First-principles data

Calculations on the Fe-Co-Ga compound FeCoGa2 (P4/mmm) (under uniaxial strain of -3.6% in the [110] direction, other dimensions fixed) with PBEsol yield a magnetization M of 0.09 μB per atom. Calculations on fct iron platinum (+1.5% (001) biaxial strain) with LDA yield a magnetization M of 1.57 μB per atom. In the lab, unstrained FePt (P4/mmm) shows a net moment of 1.7 μB/atom. With r²SCAN, we obtain for Na2VGe3O9 (P63/m) a magnetization M of 0.00 μB per atom. With LDA, we obtain for Cu2CoSn (Fm-3m) (remark: not the ground state) a magnetization M of 0.12 μB per atom. Calculations on Mn4SiGe3 (R3) (+3% biaxial strain in the (11-20) plane, other dimensions held) with PBE yield a magnetization M of 1.01 μB per atom. With PBEsol, we obtain for the iron cobalt nickel germanide FeCo3Ni3Ge (P4mm) (under uniaxial strain of -3.6% in the [100] direction, other dimensions fixed) a magnetization M of 0.88 μB per atom. With r²SCAN, we obtain for a 2D sheet of V2MoReSeS7 (in the W2MoReSeS7 lattice) a magnetization M of 0.08 μB per atom. With PBE, we obtain for lithium hexafluoromanganate(IV) (P-31c) (under uniaxial strain of +4.5% in the [0001] direction, other dimensions fixed) a magnetization M of 0.33 μB per atom. With PBEsol, we obtain for Fe4CoNi (Pm) (+6.75% shear strain between [100] and [010]) a magnetization M of 2.04 μB per atom. Calculations on the strontium zinc vanadium oxide SrZnVO4 (I4mm) with r²SCAN yield a magnetization M of 0.14 μB per atom. With PBE, we obtain for the Fe-Co-Ni compound Fe3CoNi2 (C2/m) (under uniaxial strain of -1% in the [001] direction) a magnetization M of 1.76 μB per atom. Calculations on LaTiO3 (P-3m1) with PBEsol yield a magnetization M of 0.03 μB per atom. Experimentally, LaTiO3 (phase not stated) has a saturation moment per atom of 0.0014 μB (4.2 K, weak ferromagnet). Calculations on spinel CdCr2S4 (Fd-3m) (spins ferromagnetic) with LAK yield a magnetization M of 0.86 μB per atom. In the lab, CdCr2S4 (spinel, Fd-3m) shows a saturation moment per atom of 0.86 μB. With LDA, we obtain for iron monoantimonide (P63/mmc) a magnetization M of 0.51 μB per atom. Calculations on the cesium sodium cobalt fluoride Cs2NaCoF6 (R-3m) (-0.5% (0001) biaxial strain) with r2SCAN+rVV10 yield a magnetization M of 0.40 μB per atom. Calculations on the zinc iron gallium oxide ZnFeGaO4 (Imma) with PBE+U yield a magnetization M of 0.00 μB per atom. Calculations on ordered CoGe0.4Si0.6 (P4/mmm) with PW91 yield a magnetization M of 0.30 μB per atom. With HSE06, we obtain for rutile molybdenum(IV) oxide a magnetization M of 0.67 μB per atom. With PBE+U, we obtain for the strontium vanadium fluoride SrVF7 (P21/m) a magnetization M of 0.00 μB per atom. Calculations on the potassium magnesium vanadium fluoride K2MgVF7 (Imma) with PBE+U yield a magnetization M of 0.18 μB per atom. Calculations on the Co-Ni-Cu compound CoNi2Cu (P2/m) with r²SCAN yield a magnetization M of 0.79 μB per atom. With LDA, we obtain for cubic strontium ferrate(IV) a magnetization M of 0.68 μB per atom. Experimentally, it has a saturation moment per atom of 0.7 μB (in a saturating field, 4 K, pulsed-field magnetization along [111]). With LDA, we obtain for rutile cobalt difluoride a magnetization M of 1.00 μB per atom. Calculations on the Fe-Co compound Fe3Co (Pmm2) (in the Ru3Co lattice) with PBEsol yield a magnetization M of 2.40 μB per atom. Measurements on unstrained Fe0.75Co0.25 (alloy, Im-3m) find a saturation moment per atom of 2.45 μB (magnetization). Calculations on the sodium lithium chromium fluoride NaLiCr2F8 (Immm) with PBEsol yield a magnetization M of 0.50 μB per atom. With LAK, we obtain for the Co-Cu-In compound Co2CuIn (P3m1) a magnetization M of 0.96 μB per atom. With LDA, we obtain for spinel nickel(II) chromite (Fd-3m) (under uniaxial strain of -2.25% in the [001] direction, other dimensions fixed) a magnetization M of 0.57 μB per atom. Experimentally, unstrained NiCr2O4 (spinel, Fd-3m) has a saturation moment per atom of 0.043 μB. With PBEsol, we obtain for Na2H4NiSe2O10 (P-1) a magnetization M of 0.11 μB per atom. With PBE, we obtain for L12 Ni3Fe (Pm-3m) a magnetization M of 1.20 μB per atom. When Ni3Fe (Pm-3m) is measured, the saturation moment per atom is 1.2 μB (Cu3Au type, ordered, approximate). Calculations on the cobalt zirconium tungsten oxide Co2ZrWO8 (Amm2) with LDA+U (remark: not the ground state) yield a magnetization M of 0.67 μB per atom. With PBEsol, we obtain for the hafnium chromium carbide Hf3Cr3C4 (P3m1) a magnetization M of 0.19 μB per atom. With r²SCAN, we obtain for the manganese nickel chromium oxide MnNi3Cr8O16 (Pmm2) a magnetization M of 0.11 μB per atom.